Computed values

PBE gives BaSr2HfTi2O9 (P-3m1) a formation energy from the elements of -3.2 eV atom⁻¹.

PBE predicts that neutral antisite molybdenum on the tantalum sublattice (MoTa) in trigonal tantalum molybdenum nitride TaMo<sub>3</sub>N<sub>4</sub> (P-3m1) (32-atom cell, from the pure elements) has a defect formation energy of 0.8 eV.

SevenNet-l3i5 (machine-learned potential) gives an indium dopant on a germanium site (InGe) in trigonal CGeSi<sub>6</sub> (P3m1) (1 in 4) an energy of substitution of 1.3 eV.

rVV10 gives a bismuth dopant on a molybdenum site (BiMo) in trigonal MoSTe<sub>3</sub>W (P3m1) (1 in 4) a cell length a of 3.497 Å, a lattice parameter c of 14.39 Å, an avg. dopant–NN distance (6 neighbors) of 3.083 Å and a volume change per atom of 5.485 %.

r²SCAN predicts that Hf6ZrSnO16 (Amm2) has a formation energy from the elements of -3.6 eV atom⁻¹.

PBE gives a tantalum dopant on a zirconium site (TaZr) in trigonal CCdSeZr (P3m1) (1 in 9) a computed largest energy gap near the Fermi level of 0.721 eV and a computed HOMO-LUMO gap of 0.000 eV.

PBE predicts that a neutral nitrogen vacancy (VN) (site 2 of 2) in trigonal AsGa<sub>4</sub>N<sub>2</sub>P (P3m1) (32-atom cell) has an average displacement of first-nearest-neighbor atoms away from the defect site of -0.092 Å and a maximum host-atom displacement of 0.646 Å.

PBEsol gives the (100) facet of monoclinic magnesium metasilicate (C2/m) (6.2 Å film) an E<sub>vac</sub> − E<sub>CBM</sub> of 2.9 eV.

PBE predicts that hexagonal intermetallic CaLaSn (P6<sub>3</sub>/mmc) has a density of 5.242 g/cm³, an average nearest-neighbor distance of 3.316 Å, a cell length a of 5.506 Å, a lattice parameter c of 7.182 Å, an average bond length from La to its 11 closest atoms of 3.640 Å and an average bond length from Ca to its 11 closest atoms of 3.512 Å.

LDA gives the (101) facet of θ-Al<sub>2</sub>Cu (3.8 Å film) (remark: doubtful: it includes the strain energy of another functional's geometry) a γ<sub>surf</sub> of 1.4 J m⁻².

HSE06+D3(BJ) predicts that the (110) facet of tetragonal yttrium scandium indium nitride YSc<sub>3</sub>InN<sub>5</sub> (I4mm) (4.6 Å film) has a computed bandgap of 1.9 eV.

r²SCAN gives the (110) facet of B2 ruthenium monoaluminide (4.2 Å film) an average nearest-neighbor distance of 2.542 Å, a film thickness (nucleus to nucleus) of 2.099 Å and a minimum interatomic distance of 2.542 Å.

LDA gives TaWMo (I4mm) a DOS near E<sub>F</sub> (about ±0.4 eV) of 0.460 states/eV per atom.

HSE06 predicts that the (11-20) facet of trigonal As<sub>2</sub>GaIn<sub>2</sub>Sb (P3m1) (6.6 Å film) has a valence band maximum below the vacuum level of 5.2 eV.

HSE06@PBE gives an atomically thin sheet of monoclinic Mo<sub>2</sub>S<sub>3</sub>Se (Cm) (2 layers) a computed minimum direct band gap of 1.788 eV.

In experiments on the (111) surface of Rh (Fm-3m), the work function is 5.4 eV (fcc, (111) face). r²SCAN predicts that the (111) facet of face-centered cubic elemental rhodium (6.6 Å film) has an E<sub>vac</sub> − E<sub>F</sub> of 5.0 eV.